Calculated properties

We ran HSE12 on hexagonal Cu1 Rb1 Se1 (space group No. 194) (using the KCuSe cell parameters) and found that its calculated electronic band gap is 1.95 eV.
We ran DFT-PBEsol on HfVCS (space group P-6m2) (on the lattice of HfNbCS) and found that its calculated electronic band gap is 0.00 eV.
When In3AlP2As2 (space group Amm2) (+1.5% uniaxial strain along [001]) is calculated with DFT-HSE06, the calculated electronic band gap is 1.22 eV.
We ran HISS+SOC on orthorhombic C1 Ge5 Pb1 Si1 (space group No. 25) and found that its calculated electronic band gap is 0.00 eV.
We ran HISS on β-MoNi4 and found that its calculated electronic band gap is 0.00 eV. In experiments on it, the band gap is 0 eV (metallic, no gap).
We ran DD-r²SCANH on tetragonal ordered Ga0.2Al0.8N (space group No. 87) (at a pressure of 16 GPa) and found that its calculated electronic band gap is 6.04 eV.
We ran DFT-HSE06 on tetragonal ordered AgIn2.5Al0.5 (space group No. 139) and found that its calculated electronic band gap is 0.00 eV.
We ran PBE0 on orthorhombic ordered Cd0.5Zn0.5Te (space group No. 26) (+4.5% [100]/[001] shear strain) and found that its calculated electronic band gap is 2.41 eV.
We ran HISS on hexagonal Al1 C2 (space group No. 191) (using the AlB2 cell parameters) and found that its calculated electronic band gap is 0.00 eV.
When monoclinic Hg1 Se6 Sn5 (space group No. 12) is calculated with DFT-HSE06, the calculated electronic band gap is 0.00 eV.
We ran TASK on Al5AsSb4 (space group R3m) (+0.75% shear strain between [0001] and [11-20]) and found that its calculated electronic band gap is 1.62 eV.
When trigonal As2 Ga3 In1 P2 (space group No. 156) (at a pressure of 4 GPa) is calculated with RS-DDH, the calculated electronic band gap is 1.43 eV.
When Nb3Te2 (space group I4/mmm) (+2% biaxial strain in the (001) plane, other dimensions held) is calculated with MN15-L, the calculated electronic band gap is 0.00 eV.
We ran TM on hexagonal In1 Pd1 Y1 (space group No. 189) and found that its calculated electronic band gap is 0.00 eV.
When MgRh5 (space group P-62m) (on the lattice of MgCu5) is calculated with HSEsol, the calculated electronic band gap is 0.00 eV.
We ran HSE06+D3 on LaFBr2 (space group P63/mmc) (-0.75% uniaxial strain along [11-20]) and found that its calculated electronic band gap is 5.11 eV.
We ran DFT-r2SCAN on Zr3TiBi2Sb2 (space group P3m1) and found that its calculated electronic band gap is 0.00 eV.
When rhombohedral Cd1 Mg1 O4 Zn2 (space group No. 160) is calculated with DSH, the calculated electronic band gap is 2.90 eV.
When hexagonal Al6 Sc1 Y2 (space group No. 191) (using the Y2ScGa6 cell parameters) is calculated with DFT-r2SCAN, the calculated electronic band gap is 0.00 eV.
When orthorhombic Pt1 V2 Zn5 (space group No. 21) is calculated with HSE12s (remark: doubtful: the cell isn't fully relaxed), the calculated electronic band gap is 0.00 eV.
When GaAl3PAs3 (space group Amm2) (-3% biaxial strain in the (001) plane) is calculated with HLE17, the calculated electronic band gap is 1.76 eV.
We ran DFT-HSE06 on Ruddlesden-Popper dibarium stannate ([110] axis strained uniaxially by +1%) and found that its calculated electronic band gap is 4.33 eV.
We ran SCAN+rVV10 on orthorhombic Br1 Cl1 In1 O2 Sc1 (space group No. 25) and found that its calculated electronic band gap is 3.08 eV.
When trigonal Ba1 O6 P1 Rh1 (space group No. 149) is calculated with DFT-HSE06, the calculated electronic band gap is 1.36 eV.